When AlGa2Ni2 (#164) is calculated with HSE, the volume is 13.6 Å³ per atom.
When CuRh2W (#139) is calculated with GGA-PBEsol, the volume is 13.5 Å³ per atom.
We ran r²SCAN on BiIn2Cd2SbSe2 (#6) (periodic 2/2 multilayer) and found that its volume is 33.0 Å³ per atom.
We ran r²SCAN on Sr2BaTeSeS (#1) (periodic 2/2 multilayer) and found that its volume is 34.0 Å³ per atom.
When SnIr3 (#221) is calculated with PET-OMAD-S (machine-learned potential), the volume is 15.2 Å³ per atom.
We ran r²SCAN on Ru2ZrSi2 (#139) and found that its volume is 15.5 Å³ per atom.
We ran SCAN on ordered RbSr0.5Ca0.5As0.5P0.5 (#25) (periodic 1/1 multilayer) and found that its volume is 36.0 Å³ per atom.
When Y6ZnCdN2 (Pmma) (2 + 2 superlattice) is calculated with GGA-PBEsol, the volume is 20.9 Å³ per atom.
We ran r2SCAN-L on ReAlSi (P4/nmm) and found that its volume is 13.5 Å³ per atom.
We ran MACE-MPA-0 (machine-learned potential) on L12 Ir3Zr (#221) and found that its volume is 15.9 Å³ per atom. When it is measured, the volume is 15.29 Å³/atom (diffraction).
When antiperovskite InSc3N (#221) is calculated with r²SCAN, the volume is 17.8 Å³ per atom. In the lab, it shows a volume of 17.60 Å³/atom (diffraction).
When ordered InTe0.5Se0.5 (#160) is calculated with PET-OMat-S (machine-learned potential), the volume is 29.3 Å³ per atom.
We ran rVV10+SOC on YbPd2Pt (P4/mmm) and found that its volume is 17.7 Å³ per atom.
When ordered Ba0.5Sr0.5Ir (#26) is calculated with r²SCAN, the volume is 29.3 Å³ per atom.
When Ta3Nb3Te2 (R-3) (2 + 2 superlattice) is calculated with HSEsol, the volume is 17.7 Å³ per atom.
When LaNi2In (Pmma) is calculated with PET-OMat-S (machine-learned potential), the volume is 19.5 Å³ per atom.
We ran r²SCAN on Ir2SiGeP2 (Pm) (2 + 2 superlattice) and found that its volume is 15.6 Å³ per atom.
We ran r²SCAN on Sc4Hf2TlIn (P4/mmm) (1 + 1 superlattice) and found that its volume is 22.9 Å³ per atom.
When MoCoTa (#74) (periodic 1/1 multilayer) is calculated with GGA-PBEsol, the volume is 14.4 Å³ per atom.
When AuAgTi2 (#25) (periodic 1/1 multilayer) is calculated with HSE, the volume is 17.1 Å³ per atom.
When Au5Ag5Pt2 (#47) (periodic 1/1 multilayer) is calculated with PET-MAD-S 1.6 (machine-learned potential), the volume is 17.2 Å³ per atom.
We ran HSE03 on CoFeNbMg (#129) (periodic 1/1 multilayer) and found that its volume is 13.2 Å³ per atom.
When ordered Zr0.5Ti0.5O2 (#119) (periodic 1/1 multilayer) is calculated with rigid-ion Morse (force field), the volume is 12.9 Å³ per atom.
We ran rVV10 on 1T-palladium diselenide and found that its volume is 21.1 Å³ per atom. Measurements on PdSe2 (Pbca) find a volume of 21.20 Å³/atom (diffraction).